{"compound": "MgZnNiMnTi4O12", "space_group": "P1", "method": "G₀W₀@HSE06", "least direct gap within one spin by G0W0 from HSE06 [eV]": 4.12, "splitting of the conduction edge between the spins by G0W0 from HSE06 [eV]": 0.00, "band gap by G0W0 from HSE06 [eV]": 4.11, "splitting of the valence edge between the spins by G0W0 from HSE06 [eV]": 0.00}
{"compound": "Ba3Cr2O8", "space_group": "C2", "method": "G₀W₀@HSE06", "least direct gap within one spin by G0W0 from HSE06 [eV]": 2.79, "splitting of the conduction edge between the spins by G0W0 from HSE06 [eV]": 0.59, "band gap by G0W0 from HSE06 [eV]": 2.79, "splitting of the valence edge between the spins by G0W0 from HSE06 [eV]": 2.32}
{"compound": "Bi2CuFeO6", "space_group": "R3", "method": "G₀W₀@HSE06", "least direct gap within one spin by G0W0 from HSE06 [eV]": 1.97, "splitting of the conduction edge between the spins by G0W0 from HSE06 [eV]": 1.53, "band gap by G0W0 from HSE06 [eV]": 1.69, "splitting of the valence edge between the spins by G0W0 from HSE06 [eV]": 0.31}
{"compound": "CoAl2O4", "space_group": "Fd-3m", "method": "G₀W₀@HSE06", "least direct gap within one spin by G0W0 from HSE06 [eV]": 6.49, "splitting of the conduction edge between the spins by G0W0 from HSE06 [eV]": 0.00, "band gap by G0W0 from HSE06 [eV]": 6.14, "splitting of the valence edge between the spins by G0W0 from HSE06 [eV]": 0.00, "experiment": "CoAl2O4 (Fd-3m): band gap = 3.9 eV (powder, nanostructure, diffuse reflectance)"}
{"compound": "CaV3O5", "space_group": "P21/m", "method": "G₀W₀@HSE06", "least direct gap within one spin by G0W0 from HSE06 [eV]": 1.21, "splitting of the conduction edge between the spins by G0W0 from HSE06 [eV]": 0.00, "band gap by G0W0 from HSE06 [eV]": 1.21, "splitting of the valence edge between the spins by G0W0 from HSE06 [eV]": 0.00}
{"compound": "CuNi3O4", "space_group": "Cmmm", "method": "G₀W₀@HSE06", "least direct gap within one spin by G0W0 from HSE06 [eV]": 3.81, "splitting of the conduction edge between the spins by G0W0 from HSE06 [eV]": 0.00, "band gap by G0W0 from HSE06 [eV]": 3.60, "splitting of the valence edge between the spins by G0W0 from HSE06 [eV]": 0.00}
{"compound": "TlV4O8", "space_group": "Cm", "method": "G₀W₀@HSE06", "least direct gap within one spin by G0W0 from HSE06 [eV]": 1.30, "splitting of the conduction edge between the spins by G0W0 from HSE06 [eV]": 0.38, "band gap by G0W0 from HSE06 [eV]": 1.25, "splitting of the valence edge between the spins by G0W0 from HSE06 [eV]": 2.05}